Computed values

tetragonal Cs₂MoCl₆ [I4/mmm] by r²SCAN+U+rVV10 → volume 29.5 A^3/atom; vs measured: Cs2MoCl6 (Fm-3m): volume = 29.58 Å³/atom (293 K, diffraction)
triclinic CdCrO₃(SO₄) [P1̄] by r²SCAN → volume 17.5 A^3/atom
cubic Ti₂C by r²SCAN → volume 13.3 A^3/atom
monoclinic Li₅Ga₂ [C2/m] by r²SCAN → volume 15.8 A^3/atom
orthorhombic Mg(OH)F [Pnma] by GGA-PBE → volume 9.5 A^3/atom; vs measured: volume = 9.10 Å³/atom (diffraction)
tetragonal Sc₂Mg₅TiNi₂ [P4/mmm] by GGA-PBE → volume 19.7 A^3/atom
Heusler TbAu₂In by r²SCAN → volume 21.0 A^3/atom; vs measured: volume = 20.65 Å³/atom (diffraction)
orthorhombic Ca₂RuO₄ [Pbca] by r²SCAN → volume 12.8 A^3/atom; vs measured: volume = 12.69 Å³/atom (diffraction)
half-Heusler TiPdSb by r²SCAN → volume 20.1 A^3/atom
double perovskite Ca₂NiReO₆ by r²SCAN → volume 11.3 A^3/atom
orthorhombic La₄B₂Cl₅ [Immm], NSP calculation by r²SCAN → volume 26.9 A^3/atom
monoclinic LiCa₂VN₃ [C2/m] by r²SCAN+rVV10 → volume 12.9 A^3/atom